Within r2SCAN meta-GGA, Sb5Se4 (space group No. 87) is found to have an energy of formation of 0.04 eV per atom.
Within DFT-LDA, RbMgCuTe2 (space group I-4m2) (+3% uniaxial strain along [110]) is found to have a computed band gap of 1.29 eV.
Li2TiCl6 (space group No. 162) (lattice fixed to that of Li2TiBr6) was studied in CAM-B3LYP, where its computed smallest direct gap equals 6.721 eV.
Pd2In3Bi (space group Fmm2) was studied in DFT (PBEsol), where its energy of formation equals -0.37 eV per atom.
Within r2SCAN meta-GGA, Mg5Cd3 (space group Cmmm) (on the lattice of Mg5Ag3) is found to have a computed band gap of 0.00 eV.
Within r2SCAN meta-GGA, Ta4NbV3Fe4 (space group No. 10) is found to have an energy of formation of 0.01 eV per atom.
TaS2 (space group No. 42) (optimized from a Cmm2 structure) was studied in PET-OMat-S (machine-learned potential) (remark: doubtful: it includes the strain energy of another functional's geometry), where its energy relative to the Fmm2 structure equals 0.040 meV/atom.
Zr3TiNb2Ge4 (space group Amm2) was studied in r2SCAN+SOC, where its density of states within about 0.2 eV of the Fermi level equals 0.444 states/eV per atom.
cubic antiperovskite Ca3GeO (under 2 GPa) was studied in HSE06 hybrid DFT, where its onset of strong absorption (10 per μm) equals 1.444 eV, its reflectance at 589 nm equals 32.07 %, its refractive index at 589 nm equals 3.242, its extinction coefficient at 589 nm equals 1.047, its refractive index at 193 nm equals 0.939 and its extinction coefficient at 193 nm equals 1.552.
TiNi6Si (space group P4/mmm) was studied in PET-OMat-S (machine-learned potential), where its shear modulus (Hill average) equals 95.23 GPa, its Young's modulus (Hill average) equals 247.1 GPa, its elastic constant C11 equals 292.8 GPa, its elastic constant C12 equals 155.1 GPa, its elastic constant C13 equals 163.4 GPa and its elastic constant C33 equals 281.8 GPa.
Within LDA+SOC, CSe2 (space group P42/mnm) is found to have a computed band gap of 2.31 eV.
InGaP2 (space group P3m1) (+0.75% biaxial strain in the (0001) plane) was studied in PET-OMat-S (machine-learned potential), where its energy relative to the unstrained cell equals 1.162 meV/atom and its mean in-plane stress, positive in tension equals 1.067 GPa.
Within optB88-vdW, Ir2CoPdSi2 (space group No. 156) (under biaxial strain of -3% in the (0001) plane, other dimensions fixed) is found to have a net moment of 0.10 μB per atom.
Within DFT-LDA, Sb8S9 (space group No. 166) (remark: doubtful: it includes the strain energy of another functional's geometry) is found to have an energy of formation of -0.39 eV per atom.
Within r2SCAN meta-GGA, CsLaS2 (space group No. 166) ((11-20) in-plane biaxial strain of -0.8%) is found to have a lattice constant c of 24.06 Å, a density of 4.288 g/cm³, a mean distance to the nearest neighbour of 3.062 Å, a shortest distance from La to its first shell of neighbours of 2.909 Å, a longest distance from La to its first shell of neighbours of 2.924 Å and a strain normal to the (11-20) plane of 0.510 %. Measurements on unstrained CsLaS2 (R-3m) find a = 4.303, c = 24.088 Å.
Cs2PbHgCl6 (space group Fm-3m) (-2.4% uniaxial strain along [111]) was studied in DFT (PBEsol), where its hole mass (harmonic mean over directions) equals 0.445 m_e, its energy relative to the unstrained cell equals 1.243 meV/atom and its uniaxial stress, positive in tension equals -0.463 GPa.